First-principles data

* InRh2U2 (space group P4/mbm, no. 127): DFT (r2SCAN) calculated band gap 0.00 eV; vs experimental value: band gap = 0 eV (a metal, no gap)
* TiSrKBr6 (space group Cc, no. 9): r2SCAN+U+rVV10 magnetisation 0.042 T
* SrCoGa3 (space group P63/mmc): DFT (r2SCAN) magnetic moment 0.01 μB per atom
* Ti6AgS12 (space group C2/m, no. 12): DFT (r2SCAN) bulk modulus 39 GPa
* Li3NiCO7P (space group P21/m, no. 11): r2SCAN+U shifted to the HSE06 gap refractive index at long wavelengths 1.64, electronic permittivity 2.68, refractive index at 589 nm 1.65, birefringence at long wavelengths 0.092, birefringence at 589 nm 0.097, Abbe number 62
* PtGeS3 (space group C2/m): hybrid DFT (HSE06) calculated least direct gap 2.05 eV, calculated band gap with spin-orbit coupling 2.00 eV, calculated least direct gap with spin-orbit coupling 2.00 eV
* Al3Mg9Ca (space group C2/m, no. 12): DFT (r2SCAN) mean Bader charge (Ca) 1.31 e, mean Bader charge (Mg) 1.03 e, mean Bader charge (Al) -3.35 e
* Cd2Ba2P3 (space group C2/m, no. 12): r2SCAN+rVV10 volume 26.6 Å³ per atom